Computed values

crystal; symmetry; method; remark; result; expt.
Lu6 Mn1 Sn2; P-62m; r2SCAN meta-GGA; -; "maximum local magnetic moment 3.63 Bohr magnetons; net magnetization 0.01 T; magnitude of the spin polarization at the Fermi level 79 %; E(lowest non-FM order) − E(FM) 50 meV per magnetic atom"; -
Fe1 Ge1 Ta1; Amm2; r2SCAN meta-GGA; -; "maximum local magnetic moment 2.32 Bohr magnetons; net magnetization 0.00 T; magnitude of the spin polarization at the Fermi level 0.0 %; E(lowest non-FM order) − E(FM) -83 meV per magnetic atom"; -
Mn2 O6 V1; P2_1; r2SCAN+U; the magnetic order is undecided; "maximum local magnetic moment 2.71 Bohr magnetons; net magnetization 0.95 T; magnitude of the spin polarization at the Fermi level 100 %; E(lowest non-FM order) − E(FM) 0.0 meV per magnetic atom"; -
FeNbO4; I41md; r2SCAN meta-GGA; -; "maximum local magnetic moment 3.87 Bohr magnetons; net magnetization 0.00 T; E(lowest non-FM order) − E(FM) -122 meV per magnetic atom"; -
Ga1 La2 Ni1 O6; P2_1/c; r2SCAN+U; -; "maximum local magnetic moment 1.06 Bohr magnetons; net magnetization 0.10 T; E(lowest non-FM order) − E(FM) 11 meV per magnetic atom"; -
Fe4 Li1 Se4; Cmm2; r2SCAN meta-GGA; -; "maximum local magnetic moment 3.32 Bohr magnetons; net magnetization 0.00 T"; -
Cs3 Ni1 O4; I-42m; r2SCAN meta-GGA; -; "maximum local magnetic moment 2.12 Bohr magnetons; net magnetization 0.00 T; E(lowest non-FM order) − E(FM) -3.3 meV per magnetic atom"; -
Gd1 Rh1 Si1; P-6m2; DFT (PBE); -; "maximum local magnetic moment 6.96 Bohr magnetons; net magnetization 0.00 T; magnitude of the spin polarization at the Fermi level 0.0 %; E(lowest non-FM order) − E(FM) -6 meV per magnetic atom"; -
Co2O(PO4); C2/c; r2SCAN+U; -; "maximum local magnetic moment 2.93 Bohr magnetons; net magnetization 0.00 T; E(lowest non-FM order) − E(FM) -115.5 meV per magnetic atom"; -
Eu3 I3 P1; R-3c; r2SCAN+rVV10; -; "maximum local magnetic moment 6.87 Bohr magnetons; net magnetization 1.01 T; E(lowest non-FM order) − E(FM) 2 meV per magnetic atom"; -
Al1 Mn2 Ni4 Zn1; P4/mmm; r2SCAN meta-GGA; -; "maximum local magnetic moment 3.68 Bohr magnetons; net magnetization 1.22 T; magnitude of the spin polarization at the Fermi level 46 %; E(lowest non-FM order) − E(FM) 64 meV per magnetic atom"; -
Br4 Na2 V1; Cmmm; r2SCAN+U; the magnetic order is undecided; "maximum local magnetic moment 2.63 Bohr magnetons; net magnetization 0.18 T; E(lowest non-FM order) − E(FM) 0.0 meV per magnetic atom"; -
Ag2 Ba2 Co1 O2 Se2; I4/mmm; r2SCAN meta-GGA; -; maximum local magnetic moment 2.44 Bohr magnetons; ordered moment 3.97 μB (for Co, 5 K, powder neutron diffraction)
Fe1 O4 Sc1 Sr1; R3m; r2SCAN+U; -; "maximum local magnetic moment 3.68 Bohr magnetons; net magnetization 0.00 T; E(lowest non-FM order) − E(FM) -84 meV per magnetic atom"; -
CrO(OH); R3m; r2SCAN+U+rVV10; -; "maximum local magnetic moment 2.42 Bohr magnetons; net magnetization 0.00 T; E(lowest non-FM order) − E(FM) -5 meV per magnetic atom"; -
Ca1 Cl6 K2 Mn1; R-3; r2SCAN+U; the magnetic order is undecided; "maximum local magnetic moment 4.55 Bohr magnetons; net magnetization 0.20 T; E(lowest non-FM order) − E(FM) 0.0 meV per magnetic atom"; -
As1 Co1 Mn1; F-43m; r2SCAN meta-GGA; -; "maximum local magnetic moment 3.45 Bohr magnetons; net magnetization 0.82 T; magnitude of the spin polarization at the Fermi level 98 %; E(lowest non-FM order) − E(FM) 106 meV per magnetic atom"; -
Br3 H1 I2 W2; Ama2; r2SCAN+U+rVV10; -; "maximum local magnetic moment 1.15 Bohr magnetons; net magnetization 0.28 T"; -
Mn2Mo3O8; P3m1; r2SCAN meta-GGA; -; "maximum local magnetic moment 4.19 Bohr magnetons; net magnetization 0.00 T; E(lowest non-FM order) − E(FM) -49 meV per magnetic atom"; Mn2Mo3O8 (P63mc): ordered moment 4.2 μB (for Mn, with the two Mn sites' moments constrained to be equal, at 2 K, by neutron diffraction, on a powder)
Y4Fe3O12; C2; r2SCAN+U; -; "maximum local magnetic moment 4.06 Bohr magnetons; net magnetization 0.10 T; E(lowest non-FM order) − E(FM) -21 meV per magnetic atom"; -
Cl3 Mo1; Pmmn; DFT (PBE); -; "maximum local magnetic moment 1.51 Bohr magnetons; net magnetization 0.00 T; E(lowest non-FM order) − E(FM) -66 meV per magnetic atom"; -
Cd1 F4 V1; P2_1/c; r2SCAN+U; the magnetic order is undecided; "maximum local magnetic moment 2.27 Bohr magnetons; net magnetization 0.46 T; E(lowest non-FM order) − E(FM) 0.0 meV per magnetic atom"; -
Cu2 O5 Sr2; P4/mmm; DFT (PBEsol); -; "maximum local magnetic moment 0.15 Bohr magnetons; net magnetization 0.06 T; magnitude of the spin polarization at the Fermi level 33 %; E(lowest non-FM order) − E(FM) 5 meV per magnetic atom"; -
K3Cu3AlF12; R-3m; r2SCAN+rVV10; the magnetic order is undecided; "maximum local magnetic moment 0.66 Bohr magnetons; net magnetization 0.03 T; E(lowest non-FM order) − E(FM) 0.0 meV per magnetic atom"; -
Fe1 O4 Os1; P2_1/c; r2SCAN+U; -; "maximum local magnetic moment 3.93 Bohr magnetons; net magnetization 0.00 T; E(lowest non-FM order) − E(FM) -70 meV per magnetic atom"; -
GdCo2Cu3; P6/mmm; r2SCAN meta-GGA; -; "maximum local magnetic moment 7.20 Bohr magnetons; net magnetization 0.65 T; magnitude of the spin polarization at the Fermi level 58 %; E(lowest non-FM order) − E(FM) -53 meV per magnetic atom"; GdCo2Cu3 (phase not stated): saturation moment per atom 0.733 μB (4.2 K)
CeRe4B4; P42/n; DFT (PBE); -; "maximum local magnetic moment 0.28 Bohr magnetons; net magnetization 0.04 T; magnitude of the spin polarization at the Fermi level 21 %; E(lowest non-FM order) − E(FM) 1 meV per magnetic atom"; -
Li2CoBO4; I-4; r2SCAN+U; -; "maximum local magnetic moment 2.82 Bohr magnetons; net magnetization 0.00 T; E(lowest non-FM order) − E(FM) -12 meV per magnetic atom"; -
Br1 N1 U1; P4/nmm; r2SCAN meta-GGA; the magnetic order is undecided; "maximum local magnetic moment 1.62 Bohr magnetons; net magnetization 0.35 T; magnitude of the spin polarization at the Fermi level 100 %; E(lowest non-FM order) − E(FM) 0.0 meV per magnetic atom"; -
La1 O4 Sr1 Ti1; I4mm; r2SCAN meta-GGA; -; "maximum local magnetic moment 0.53 Bohr magnetons; net magnetization 0.00 T; magnitude of the spin polarization at the Fermi level 0.0 %; E(lowest non-FM order) − E(FM) -6 meV per magnetic atom"; -
F6 Rb1 W1; P4_2/mcm; DFT (PBE); -; "maximum local magnetic moment 0.43 Bohr magnetons; net magnetization 0.00 T; E(lowest non-FM order) − E(FM) 0.0 meV per magnetic atom"; -
Heusler Co2TiSn; Fm-3m; r2SCAN meta-GGA; -; "maximum local magnetic moment 1.25 Bohr magnetons; net magnetization 0.42 T; magnitude of the spin polarization at the Fermi level 100 %; E(lowest non-FM order) − E(FM) 123 meV per magnetic atom"; ordered moment 1.03 μB (for Co, Moment per Co), saturation moment per atom 0.49 μB (full Heusler)